DFT results

formula; space group; case; experiment; method; remark; result
Cd3 Se4 Zn1; Pm, no. 6; point defect V_Se (q = 0) (site 1 of 4), calculated in a cell of 32 atoms; -; HSE06 hybrid DFT; -; "calculated largest gap near EF 2.230 eV; calculated occupied-unoccupied gap 2.230 eV"
NaLiTa2S4; P-3m1; neutral Li-on-Na antisite, 72-atom cell; -; DFT (PBEsol); -; "calculated largest gap near EF 0.588 eV; calculated occupied-unoccupied gap 0.588 eV"
beta′-molybdic anhydride; -; point defect Mg_Mo (site 1 of 2), 1 in every 8 substituted; undoped MoO3 (orthorhombic alpha-MoO3, Pnma): band gap 3.2 eV; r2SCAN meta-GGA; -; "calculated largest gap near EF 0.783 eV; calculated occupied-unoccupied gap 0.783 eV"
Ca1 I6 Sr2; -; atomically thin sheet; -; DFT (PBEsol); -; "calculated largest gap near EF 3.999 eV; calculated occupied-unoccupied gap 3.999 eV"
Hf1 La1 N1 O2; I212121, no. 24; -; Hf1 La1 N1 O2 (Pnma): band gap 3.35 eV; PBE0-1/3; -; "calculated largest gap near EF 4.910 eV; calculated occupied-unoccupied gap 4.910 eV"
Cs2Cu2SSe; Amm2; -; -; DD-RSH-CAM; -; "calculated largest gap near EF 4.057 eV; calculated occupied-unoccupied gap 4.057 eV"
SnGe2Si3N8; R-3m; P substituting for N (next to 1 Ge and 3 Si), 1 in 16; -; GAM; -; "calculated largest gap near EF 0.657 eV; calculated occupied-unoccupied gap 0.657 eV"
As2 B5 P2 Sb1; R3m, no. 160; point defect Si_As (site 2 of 2), 1 in every 6 substituted; -; WC; -; "calculated largest gap near EF 0.468 eV; calculated occupied-unoccupied gap 0.000 eV"
MgO; Ibam; neutral H interstitial, 48-atom cell; undoped MgO (Fm-3m): band gap 7.6 eV; HSE06 hybrid DFT; -; "calculated largest gap near EF 4.149 eV; calculated occupied-unoccupied gap 0.000 eV"
BaH2At; Cm; -; -; BEEF-vdW; -; "calculated largest gap near EF 3.027 eV; calculated occupied-unoccupied gap 3.027 eV"
yttrium orthoscandate (YScO3); R3, no. 146; point defect La_Sc (site 2 of 2), 1 in every 8 substituted; YScO3 (amorphous): band gap 6.0 eV (film); PBE0; -; "calculated largest gap near EF 6.729 eV; calculated occupied-unoccupied gap 6.729 eV"
Ge2 N4 Si1; P21/m, no. 11; point defect Ga_Ge (site 2 of 2), 1 in every 8 substituted; -; HSE06 hybrid DFT; -; "calculated largest gap near EF 3.417 eV; calculated occupied-unoccupied gap 0.000 eV; net μ_spin per cell 0.999 μ_B; highest spin moment of any atom 0.234 μ_B"
Ba3 Mn3 S1 Se8 Zn3; C2/m, no. 12; closely spaced dopants; -; PBE0; not the ground state; "calculated largest gap near EF 2.801 eV; calculated occupied-unoccupied gap 2.801 eV; net μ_spin per cell 30 μ_B; highest spin moment of any atom 4.674 μ_B"
Se10 Sn3 Zr2; C2/m, no. 12; point defect V_Sn (q = 0) (site 2 of 2), calculated in a cell of 30 atoms; -; r2SCAN+D3(BJ); doubtful: the cell, or its vacuum, may be too small for this result; "calculated largest gap near EF 0.904 eV; calculated occupied-unoccupied gap 0.904 eV"
CuAlTe2; -; neutral Te vacancy (site 1 of 2) in a sheet, 36-atom cell; -; HSEsol; -; "calculated largest gap near EF 1.786 eV; calculated occupied-unoccupied gap 1.786 eV"
Hf1 P2 S6; Fdd2, no. 43; point defect Si_P, 1 in every 8 substituted; -; HSE06 hybrid DFT; -; "calculated largest gap near EF 3.094 eV; calculated occupied-unoccupied gap 0.000 eV"
Al5 As4 Ga1 Sb2; P3m1, no. 156; -; -; HSE06 hybrid DFT; -; "calculated largest gap near EF 0.616 eV; calculated occupied-unoccupied gap 0.616 eV"
Ag1 Fe2 Ga1 Te4; I-42m, no. 121; -; -; r2SCANh; -; "calculated largest gap near EF 1.605 eV; calculated occupied-unoccupied gap 1.605 eV; highest spin moment of any atom 3.511 μ_B"
C2 La2 N4 O1; C2/c, no. 15; -; -; HSE06 hybrid DFT; -; "calculated largest gap near EF 4.565 eV; calculated occupied-unoccupied gap 4.565 eV"
trisilver arsenate (Ag3AsO4); P-1, no. 2; point defect V_O (q = 0) (site 2 of 4), calculated in a cell of 32 atoms; undoped Ag3AsO4 (P-43n): band gap 1.6 eV (powder); AM05; -; "calculated largest gap near EF 0.780 eV; calculated occupied-unoccupied gap 0.780 eV"
Bi1 K1 S1 Te1; R3m, no. 160; point defect Se_Te, 1 in every 7 substituted; -; DFT (PBEsol); -; "calculated largest gap near EF 1.366 eV; calculated occupied-unoccupied gap 1.366 eV"
common salt (NaCl); -; point defect Cl_i (q = 0), calculated in a cell of 32 atoms; undoped NaCl (NaCl type, Fm-3m): band gap 8.5 eV; LAK; -; "calculated largest gap near EF 3.619 eV; calculated occupied-unoccupied gap 1.465 eV"
chalcopyrite zinc silicon diarsenide; -; -; band gap 1.7 eV (chalcopyrite, 300 K, direct); TPSS; -; "calculated largest gap near EF 1.171 eV; calculated occupied-unoccupied gap 1.171 eV"
Ag1 Au2 Cs1 Se2; C2/m, no. 12; point defect Se_Ag (q = 0), calculated in a cell of 36 atoms; -; DFT (PBEsol); -; "calculated largest gap near EF 1.369 eV; calculated occupied-unoccupied gap 0.000 eV"